PET-OMat-S+D3(BJ) (machine-learned potential) run on C26H10N4 [P-1], under 8 GPa finished: lowest optical phonon at the zone centre (negative if imaginary) = 66.99 cm⁻¹
BLYP run on Mg3HfAu4 [P4/mmm] finished: density of states within about 0.2 eV of the Fermi level = 0.496 states/eV per atom
HSE06 run on 2H-AgAlO2 finished: volume = 11.0 Å³ per atom [expt.: volume = 11.09 Å³/atom (diffraction)]
N12 run on V2ZrCo3 [P4/mmm] finished: calculated band gap = 0.00 eV